Calculated properties

According to PBE+D3(BJ), rhombohedral Re1 S1 Se1 in R3m, no. 160 has a compression modulus of 55 GPa.

At the DFT (PBEsol) level, hexagonal C1 N2 Nb2 Ti1 in P-6m2, no. 187 shows an E_form of -1.08 eV per atom.

According to DFT (r2SCAN), MgCdS2 in R-3m (at 12 GPa) has a mean atomic volume of 16.9 Å³ per atom.

At the rigid-ion Morse (force field) level, tetragonal O6 Sn1 Sr2 Ti1 in I4/m, no. 87 (-0.75% uniaxial strain along [001]) (remark: doubtful) shows a mean atomic volume of 12.7 Å³ per atom.

Experiment gives unstrained Ga0.25Al0.75As (alloy, F-43m) a band gap of 2.0 eV (300 K, indirect, Schottky barrier photoresponse). According to DFT (r2SCAN), monoclinic ordered Ga0.25Al0.75As in Cm, no. 8 (+1.5% shear strain between [001] and [010]) has a theoretical VBM–CBM gap of 1.43 eV.

At the DFT-LDA level, monoclinic Ga1 In1 O6 Sc2 in Cm, no. 8 shows an E_form of -2.85 eV per atom.

Experimentally, TiSb (P63/mmc) has a volume of 22.91 Å³/atom (diffraction). According to PET-OMAD-S (machine-learned potential), hexagonal titanium monoantimonide in P63/mmc, no. 194 (started as wurtzite) has a mean atomic volume of 25.8 Å³ per atom.

In experiments on InSb (F-43m), the bulk modulus is 46.5 GPa (zincblende, ultrasonic). At the DFT (PBEsol) level, zinc-blende InSb in F-43m shows a compression modulus of 43 GPa.